First-principles data

a learned potential, which relaxed it where DFT didn't gives Li2Zr2P3 [R-3m] a relaxed volume (MLIP only) of 16.99 Å^3/atom, a MLIP formation energy of the MLIP-relaxed structure of -1.184 eV atom⁻¹ and an E_hull (ML potential only, no DFT relaxation) of 8 meV atom⁻¹.
r2SCAN predicts that CsRh3Bi5 [P6/mmm] has a mean atomic volume of 31.1 Å^3/atom.
HSE06 predicts that CsSnSiH [P3m1] has a mean atomic volume of 28.0 Å^3/atom.
a learned potential, harmonic, on a structure that the potential relaxed and DFT didn't gives Bi4Re2O13 [P21] a MLIP-predicted lowest ω_opt(Γ) (< 0 if imaginary) of 27 1/cm, a ML-potential frequency of the top Gamma-point phonon excluding the LO shift of 981 1/cm, a lowest phonon frequency at cell-doubling wavevectors from a machine-learning potential (negative if imaginary) of 17 1/cm, a frequency of the most unstable phonon mode with a machine-learned interatomic potential (negative, or 0 if all modes are stable) of 0 1/cm, a phonon ω_max (MLIP) of 981 1/cm and an average phonon frequency from a machine-learning interatomic potential of 335 1/cm.
As measured, Tl2ZrS3 (P21/m) has a volume of 25.30 Å³/atom (293 K, diffraction). r2SCAN predicts that Tl2ZrS3 [P21/m] has a mean atomic volume of 26.1 Å^3/atom.
r2SCAN+rVV10 predicts that AgScS2 [C2221] has a static εr of 18.1.
Experimentally, YPtSb (F-43m) has a band gap of 0.16 eV (high-temperature resistivity). HSE06 gives half-Heusler yttrium platinum antimonide a theoretical smallest direct gap of 0.87 eV and a mass per unit volume of 9.53 g/cm³.
r2SCAN+rVV10 gives iodine trifluoride (IF3) [Cmcm] a mass per unit volume of 4.54 g/cm³, an energy relative to competing phases of 107 meV atom⁻¹ and a cohesive energy (E_coh) of 2.48 eV atom⁻¹.